TiNbCN in P4/mmm / PET-MAD-S 1.6 (machine-learned potential) / K0: 253 GPa
Li2BaTa2O7 in I4/mmm / PBEsol / K0: 117 GPa
niobium monophosphide in I41md / PBE / K0: 189 GPa; vs experimental value: bulk modulus = 207 GPa (synchrotron XRD in a diamond anvil cell)
Y2InN3 in I4/mmm / PET-OMAD-S (machine-learned potential) / K0: 158 GPa
gallium monophosphide in R-3m / r²SCAN / K0: 82 GPa; vs experimental value: GaP (F-43m): bulk modulus = 88 GPa (293 K)
TiSiN2O in Cm / MACE-MPA-0 (machine-learned potential) / K0: 97 GPa
CsTe2Se6 in R-3m / MACE-MPA-0 (machine-learned potential) / K0: 18 GPa
ordered NiGe0.25Si0.75 in P21 / SevenNet-l3i5 (machine-learned potential) / K0: 169 GPa
strontium zincate in P4/mmm / rigid-ion Morse (force field) / K0: 92 GPa
ordered Ca3Sn0.5Ge0.5O in P4/mmm / PBE+D3(BJ) / K0: 62 GPa
elemental iron in Fm-3m / SevenNet-0 (machine-learned potential) / K0: 36 GPa; vs experimental value: Fe (Im-3m): bulk modulus = 160 GPa (approximate)
KIn2Ga in F-43m / PBEsol / K0: 31 GPa